wurtzite InSb (11-20), d_slab = 9.4 Å / DFT (PBE) / calculated E_g 0.9 eV; vs expt.: bulk InSb (sphalerite, F-43m): band gap 0.17 eV (300 K, direct)
hcp Hf in P63/mmc / DFT (PBEsol) / density of states within about 0.2 eV of the Fermi energy 0.810 states/eV per atom / average Fermi velocity 3.920 10⁵ m/s
ScPb2NbO6 in Amm2, nitrogen-on-oxygen substitution (N_O) (next to 1 Nb, 1 Pb and 1 Sc), 8.33% N-doped / BLYP / calculated largest energy gap near the Fermi level 2.103 eV / calculated HOMO-LUMO gap 0.000 eV; vs expt.: undoped ScPb2NbO6 (alloy, Pm-3m): band gap 3.2 eV (optical absorption edge)
LaFePtSi2 in I-4m2 / MACE-MPA-0 (machine-learned potential) / elastic stiffness c44 76.34 GPa / polycrystalline Poisson's ratio ν (Hill average) 0.247 / isotropic aggregate V_P 4.887 km/s / v_t (polycrystal) 2.834 km/s / Debye temperature (elastic) 361.5 K